Computed values

In$_4$GeSb$_2$Te in I$\bar{4}$ / DFT (r2SCAN) / elastic shear modulus 22 GPa / Young's modulus E 56 GPa
Sc$_3$PS$_2$ in Immm / DFT (r2SCAN) / formation energy per atom -2.02 eV/atom
Ag2InTe3 in Cc / r2SCAN+rVV10 / formation energy per atom -0.18 eV/atom
Cs$_3$CdTe$_3$ in P$\bar{1}$ / r2SCAN+rVV10 / magnetization M 0.00 μ_B/atom
Al7Ta16AsO48 in Fmmm / DFT (r2SCAN) / formation energy per atom -2.97 eV/atom
Y$_6$GaTe$_3$S$_2$ in C2/m, (11$\bar{1}$) surface / r2SCAN+rVV10 / surface energy σ 1.00 J/m^2
SmBiS$_3$ in P2$_1$/m / r2SCAN+rVV10 / atomic volume 23.5 Å^3/atom
Na$_2$Zn$_3$F$_8$ in C2/m, (100) surface / DFT (r2SCAN) / surface energy σ 0.35 J/m^2
NaFe2As2 in I4/mmm / DFT (r2SCAN) / calculated E$_g$ 0.00 eV
AgCuCdSiTe$_4$ in I$\bar{4}$ / r2SCAN with spin-orbit coupling / r²SCAN linear spin-splitting constant α$_{CBM}$ 0.10 eV Å / relative weight of the Rashba component in the r2SCAN conduction-band-edge spin texture 0.00 % / proportion of conduction band edge spin polarization along one axis, r2SCAN meta-GGA 50 % / r2SCAN overall share of conduction-band-edge spins along a single axis 50 % / valley splitting at the valence band maximum (r2SCAN) 0.000 meV
CaGe(BO3)2 in R-3 / hybrid DFT (HSE06) / calculated E$_g$ 6.67 eV
K$_2$Sn$_2$Se$_5$ in C2/c / DFT (r2SCAN) / atomic volume 30.7 Å^3/atom
Al$_2$Ge$_2$O$_7$ in C2/c, (11$\bar{1}$) surface / DFT (r2SCAN) / VBM depth below vacuum 8.10 eV
Pt4Cu7 in P-1 / DFT (r2SCAN) / magnetization M 0.00 μ_B/atom
ximengite (bismuth(III) phosphate) / DFT (r2SCAN) / B$_0$ 64 GPa [observed: BiPO4 (monazite-type monoclinic (phase II), P21/c): bulk modulus = 101 GPa (300 K, high-pressure powder XRD)]
Sr$_{16}$SbSi$_7$O$_{32}$ in P1 / r2SCAN0 / density 4.68 g/cm3 / signed distance to the hull of all other phases (positive above) 39 meV per atom
CeMoF$_6$ in P312 / r2SCAN+U / max. atomic moment 1.76 μ_B / magnetization 0.00 T / energy gain of the FM state over the most stable alternative spin configuration -53 meV per magnetic atom
MgHg2Te3 in Cc / QSGW with the vertex / bandgap E$_g$ (QSGW + vertex) 1.37 eV / lowest direct QP bandgap (QSGW incl. vertex correction) 1.37 eV
In3GaP4 in P-43m, Pd on In's site / the study of a defect (r2SCAN, against HSE06's band edges) / defect formation energy (DFE) with E$_F$ at the center of the band gap, under defect-favoring growth conditions 2.21 eV
Ba2Lu2O5 in Ima2 / r2SCAN+rVV10 / atomic volume 17.7 Å^3/atom
monoclinic silver(I,III) oxide, neutral O monovacancy, O-rich / DFT (r2SCAN) / energy of formation 1.19 eV
Ba$_3$Co$_{10}$O$_{17}$ in R$\bar{3}$m / DFT (r2SCAN) / formation energy per atom -1.66 eV/atom
CeIrPH in P4/nmm / DFT (r2SCAN) / max. atomic moment 0.88 μ_B / magnetization 0.00 T / absolute value of the spin polarization at E$_F$ 0.00 % / energy gain of the FM state over the most stable alternative spin configuration -15 meV per magnetic atom
ZrReFe in Amm2 / r2SCAN+rVV10 / max. atomic moment 2.66 μ_B / magnetization 0.00 T / absolute value of the spin polarization at E$_F$ 0.00 % / energy gain of the FM state over the most stable alternative spin configuration -38 meV per magnetic atom
Zr$_3$ZnN in Cmcm / DFT (LDA) / density 7.22 g/cm3 / signed distance to the hull of all other phases (positive above) -44 meV per atom / DOS(E$_F$) 0.60 per eV per atom
RuSbS in P21/c / hybrid DFT (HSE06) / calculated E$_g$^dir 1.72 eV
GdCuS$_2$ in P2$_1$/c / r2SCAN+rVV10 / density 6.34 g/cm3 / signed distance to the hull of all other phases (positive above) -30 meV per atom / energy of cohesion 5.26 eV/atom
MgSnO3 in R3c / DD-r2SCANH with spin-orbit coupling / calculated E$_g$ 5.52 eV [observed: MgSnO3 (phase not stated): optical gap = 3.38 eV (film, direct allowed, spray-deposited from 1:1 Mg:Sn solution, annealed at 500 C, Tauc plot)]
CuAg2PTe4 in I-4, #82, point defect Cu(i) / the study of a defect (r2SCAN+rVV10, against HSE06's band edges) / defect formation energy (DFE) with E$_F$ at the center of the band gap, under defect-favoring growth conditions 0.90 eV / formation energy of the interstitial with the Fermi level at midgap, referenced to the pure element 0.76 eV
BiAl7Si16O42(O2)3 in P1 / r2SCAN+rVV10 / magnetization M 0.00 μ_B/atom
Ti$_3$GeN in Cmcm / r2SCAN+rVV10 / B$_0$ 184 GPa
NbW$_8$ in I4/mmm / DFT (r2SCAN) / B$_0$ 302 GPa